First-principles data

Task: estimate the PET-OMAD-S (machine-learned potential) result for tetragonal MgWRh2 (P4/mmm).
Answer: volume 14.6 Å³/atom

Task: estimate the GGA-PBEsol result for trigonal Fe2Ga2Ge (P-3m1) (remark: not the ground state).
Answer: volume 13.7 Å³/atom

Task: estimate the LDA result for AuS (C2/m) (-2.25% biaxial strain in the (100) plane) (remark: doubtful: it relaxed to a cell whose proportions differ from the given one's by over 8%).
Answer: volume 19.0 Å³/atom

Task: estimate the r2SCAN+SOC result for Rh2PtGa (P4/mmm).
Answer: volume 14.2 Å³/atom

Task: estimate the HSE06 result for Ga4AsPSb2 (I-4).
Answer: volume 25.0 Å³/atom

Q: What does HSE06+D3(BJ) give for trigonal In5GaSe3S3 (P3m1)?
A: The volume is 25.9 Å³/atom.

Task: estimate the LDA result for cubic AlNbO4 (F-43m).
Answer: volume 23.2 Å³/atom

Task: estimate the GGA-PBEsol result for orthorhombic YSc2InN4 (Pmm2) (biaxial ε∥ = +1%, (010) plane).
Answer: volume 12.5 Å³/atom

Task: estimate the r²SCAN result for rhombohedral Ni3Si2 (R-3m).
Answer: volume 12.0 Å³/atom

Task: estimate the CHGNet 0.3.0 (machine-learned potential) result for stannite-type Ag2ZnSnS4.
Answer: volume 23.6 Å³/atom

Task: estimate the PET-OMat-S (machine-learned potential) result for orthorhombic La2Cu2Sn (Cmmm).
Answer: volume 24.2 Å³/atom

Task: estimate the r2SCAN+D3(BJ) result for tetragonal TaPd6Al (P4/mmm).
Answer: volume 14.6 Å³/atom

Task: estimate the r2SCAN+SOC result for orthorhombic MgZr3 (Pmm2).
Answer: volume 22.9 Å³/atom

Task: estimate the PET-MAD-S 1.6 (machine-learned potential) result for Ca2SeTe (P4/mmm).
Answer: volume 29.4 Å³/atom

Task: estimate the vdW-DF3-opt2 result for trigonal Al6P2AsSb3 (P3m1) (biaxial ε∥ = +3%, (11-20) plane).
Answer: volume 26.4 Å³/atom

Task: estimate the r2SCAN+rVV10 result for Ti3Co (Immm).
Answer: volume 14.7 Å³/atom

Q: What does r²SCAN give for rutile RuO2 (biaxial ε∥ = +2%, (110) plane)?
A: The volume is 10.7 Å³/atom.
Experiment gives unstrained RuO2 (P42/mnm) a volume of 10.45 Å³/atom (diffraction).

Task: estimate the BEEF-vdW result for monoclinic BaSrZn2In2 (Cm).
Answer: volume 29.7 Å³/atom

Q: What does BEEF-vdW give for Ti2PdAg (Fm-3m)?
A: The volume is 17.2 Å³/atom.

Q: What does PET-MAD-S 1.6 (machine-learned potential) give for Nb6ReAl (Pm-3)?
A: The volume is 17.4 Å³/atom.

Q: What does SevenNet-0 (machine-learned potential) give for tetragonal CaGa3Al (I4mm)?
A: The volume is 21.0 Å³/atom.

Task: estimate the SevenNet-0 (machine-learned potential) result for orthorhombic ScBiOS2 (Ima2).
Answer: volume 19.2 Å³/atom

Task: estimate the LDA result for orthorhombic YCu2Ag2Zn2 (Imm2).
Answer: volume 15.5 Å³/atom

Q: What does r2SCAN+SOC give for trigonal SrMgAg2In2 (P-3m1)?
A: The volume is 24.8 Å³/atom.